Simulation summary

brookite titanium(IV) oxide(010), 4.6 Å film / DFT-PBE / IP: 8.1 eV [expt.: TiO2 (anatase, I41/amd): ionisation energy = 7.3 eV (valence band maximum relative to vacuum)]
fluorite-type barium difluoride(111), 10.8 Å film / DFT-PBEsol / IP: 7.3 eV
Si6As5P, free-standing 2D crystal / DFT-PBEsol (remark: doubtful) / IP: 5.4 eV
ZnTe [F-43m], (110) surface, 10.7 Å film / r²SCAN+D3(BJ) / IP: 5.4 eV [expt.: ionisation energy = 5.76 eV ((110) face)]
1T-hafnium(IV) selenide [P-3m1], free-standing 2D crystal, 4 layers / LDA+SOC / IP: 5.5 eV
CdGeI4 [Pm], free-standing 2D crystal, 3 layers / PBE+D3 / IP: 5.8 eV
SnGe5(010) [Imm2], 18.5 Å film, hydrogen-capped / DFT (r2SCAN) / IP: 4.3 eV
rhombohedral germanium(II) selenide(11-20), 3.9 Å film / DFT-PBEsol / IP: 5.0 eV [expt.: GeSe (orthorhombic (GeS-type, Pnma)): ionisation energy = 5.47 eV (photoemission)]
rock-salt LiCl [Fm-3m], (110) surface, 14.6 Å film / RPBE / IP: 6.8 eV
Ga3PAs2 [Imm2], (100) surface, 5.9 Å film / DFT-PBE / IP: 5.0 eV
In3PAsSb(010) [Imm2], 10.9 Å film / WC / IP: 4.6 eV
HfZr2Se6 [R-3], free-standing 2D crystal, 3 layers / DFT-PBE / IP: 5.7 eV
GeCrTe3 [R-3], free-standing 2D crystal, 2 layers / DFT-PBEsol / IP: 4.9 eV
YZnAsO(100) [P4/nmm], 7.9 Å film / HSE06@PBE / IP: 4.1 eV
ordered Ga0.8Al0.2P(100) [I-4], 17.4 Å film / PBE+D3 / IP: 4.5 eV
SnBiSbTe4 [R3m], sheet, 2 layers / SCAN / IP: 4.8 eV
ordered Ge0.5Si0.5O2(010) [P21212], 9.4 Å film / DFT-PBE / IP: 7.4 eV
ordered GaSe0.75S0.25, neutral Se antisite on the Ga site (site 4 of 4) in a sheet, 32-atom cell / DFT-PBEsol (remark: doubtful) / IP: 5.4 eV
chalcopyrite copper indium ditelluride(110), 4.3 Å film / DFT-PBEsol / IP: 4.6 eV
SnSi2Ge3(010) [Cm], 6.1 Å film, hydrogen-capped / DFT-PBEsol / IP: 4.7 eV
ordered Mg0.5Zn0.5H2O2 [P2/m], free-standing 2D crystal, 1 layer / HSE06@PBE / IP: 5.5 eV
Ga6Se5S, free-standing 2D crystal / PBE0@PBE (remark: doubtful) / IP: 6.8 eV
ordered Mg0.5Cd0.5S0.5Te0.5(11-20) [P3m1], 8.6 Å film / PBEsol+D3(BJ) / IP: 5.9 eV
AgCu3O2 [Cmce], (110) surface, 8.8 Å film / PBEsol+U+D3 (remark: doubtful: the cells may differ in a second way, such as a distortion that only some of them made, so their differences needn't come from the stated change) / IP: 5.4 eV
ordered Sn0.5Si0.5O2(100) [Pmn21], 4.4 Å film / DFT-PBEsol / IP: 6.9 eV
TiWO5(100) [Pmn21], 7.6 Å film / DFT-PBE / IP: 6.9 eV
ordered Sr0.5Ca0.5S0.5Te0.5(11-20) [R3m], 8.8 Å film / PBE0@PBE / IP: 5.3 eV
ordered In0.5Al0.5P0.5As0.5(11-20) [P3m1], 6.1 Å film / hybrid DFT (HSE06) / IP: 5.9 eV
TiCrCl6 [C2], sheet, 1 layer / rev-vdW-DF2 / IP: 5.4 eV
sodium monosulfide (Na2S), (111) surface slab, about 11 Å thick / DFT-PBEsol / IP: 4.1 eV
ordered In0.5Ga0.5Se, free-standing 2D crystal / rSCAN / IP: 6.1 eV
W2MoS4Se2 [Cm], free-standing 2D crystal, 1 layer / r²SCAN+rVV10 (remark: doubtful) / IP: 6.0 eV